Compound  Space group  Case  Method  Calculated band gap [eV]  experimental value
PuGe  Pnma  (100) biaxial strain, ε = +1%  HSE06  0.00  -
IF5  Cmc21  at 4 GPa  CAM-B3LYP  9.17  -
HgSc2Zr  P4/mmm  lattice fixed to that of MgSc2Zr  HSE06  0.00  -
Pb$_2$Sn$_2$MgSe$_5$  R3m  in the Pb$_2$Sn$_2$MgS$_5$ lattice  r2SCAN-L  0.00  -
Sr2CaGa2As4  C2/m  on the lattice of Sr2CaIn2As4  PBEsol  0.00  -
Be$_2$Zn$_3$S$_5$  R3m  -  LAK  3.64  -
titanite-type CaGe$_2$O$_5$  C2/c  -  LDA  2.68  -
Ga$_2$PAs  P4/mmm  in the In$_2$PAs lattice  r²SCAN  0.00  unstrained Ga2PAs (alloy, F-43m): band gap = 2.0 eV (300 K)
CaCoFeGe2  I-4m2  lattice fixed to that of CaIrFeGe2  PBEsol+DMFT  0.00  -
spinel Ni$_2$GeO$_4$  -  -  LAK  2.51  -
BaIrPtO$_6$  P312  (0001) biaxial strain, ε = -0.5%  HSE06  1.05  -
FeAlSn  I4mm  (001) biaxial strain, ε = +2.25%  PBEsol+SOC  0.00  -
AlMoN$_2$  P$\bar{3}$m1  -  LDA  0.00  -
SiC$_2$N$_4$  Pn$\bar{3}$m  (001) biaxial strain, ε = +3%  PBEsol  4.16  -
YNb$_2$Al$_4$  I4/mmm  -  LDA+U  0.00  -
CrFeIr$_2$  Pmmm  (001) biaxial strain, ε = +1%  PBEsol+DMFT  0.00  -